Calculated properties

At the rSCAN level, TaVCo6 (P-6m2, #187) (remark: doubtful: it includes the strain energy of another functional's geometry) shows a formation energy of -0.02 eV/atom.

At the rev-vdW-DF2 level, Mo2S3Te (Pmn21, #31) shows a formation energy of -0.82 eV/atom.

At the PW91 level, CdHgZnS3 (Cm) (remark: doubtful: it includes the strain energy of another functional's geometry) shows a formation energy of -0.55 eV/atom.

According to PBE, SrCaScIrO6 (F-43m, #216) (remark: doubtful: it includes the strain energy of another functional's geometry) has a formation energy of -2.33 eV/atom.

According to r2SCAN, CoCuSn2 (P-3m1) (remark: doubtful: it includes the strain energy of another functional's geometry) has a formation energy of 0.07 eV/atom.

According to MACE-MPA-0 (machine-learned potential), alpha-quartz SiO2 has a formation energy of -2.97 eV/atom. In the lab, it shows a formation enthalpy of -910.86 kJ/mol (trigonal, 298 K).

According to LDA, VHf2Se6 (P-3m1, #164) has a formation energy of -1.12 eV/atom.

According to r2SCAN+D4, NaOH (R3m, #160) has a formation energy of -1.44 eV/atom. In experiments on NaOH (Cmcm), the formation enthalpy is -425.8 kJ/mol (powder, 298.15 K, solution calorimetry in water).

At the PET-OMat-S (machine-learned potential) level, Ge5SiN8 (Pm, #6) shows a formation energy of -0.27 eV/atom.

At the r2SCAN level, In2PN (P3m1) shows a formation energy of -0.06 eV/atom.

According to PET-OMat-S (machine-learned potential), FeMn3Zn4 (P4/mmm, #123) has a formation energy of 0.01 eV/atom.

According to PBEsol, Mg3Zn2CdTe6 (P31m, #157) has a formation energy of -0.59 eV/atom.

According to TPSS, ZrTa2W2C5 (Imm2, #44) (remark: doubtful: it includes the strain energy of another functional's geometry) has a formation energy of -0.43 eV/atom.

At the r2SCAN level, Al6N5P (Cm, #8) shows a formation energy of -1.33 eV/atom.

At the PBEsol level, HfSiO4 (C2/c) shows a formation energy of -3.06 eV/atom. In the lab, HfSiO4 (hafnon (zircon structure), I41/amd) shows a formation enthalpy of -2050.6 kJ/mol (298 K, drop solution calorimetry).

At the PBE level, Li2TaNbO6 (P4/m, #83) (remark: doubtful: it includes the strain energy of another functional's geometry) shows a formation energy of -2.50 eV/atom.

At the MACE-MPA-0 (machine-learned potential) level, InB3N4 (Pmm2, #25) (remark: doubtful: it includes the strain energy of another functional's geometry) shows a formation energy of -0.17 eV/atom.

According to SevenNet-l3i5 (machine-learned potential), Fe2Mo (P63/mmc, #194) has a formation energy of -0.07 eV/atom.

According to MACE-MPA-0 (machine-learned potential), Mg2PbSi (P63/mmc, #194) has a formation energy of 0.37 eV/atom.

According to PBEsol, ScNb2AsS4 (P-3m1, #164) (remark: doubtful: it includes the strain energy of another functional's geometry) has a formation energy of -0.92 eV/atom.

According to r2SCAN+rVV10, a 2D form of PbAsSe (remark: doubtful: it includes the strain energy of another functional's geometry) has a formation energy of 0.07 eV/atom.

At the SevenNet-l3i5 (machine-learned potential) level, Zn2HfSnO6 (R3, #146) shows a formation energy of -2.08 eV/atom.

According to PBE, SrPbZr2O6 (P4/mmm) has a formation energy of -2.87 eV/atom.

At the PET-MAD-S 1.6 (machine-learned potential) level, ZrNbN2 (P4/mmm) shows a formation energy of -1.52 eV/atom.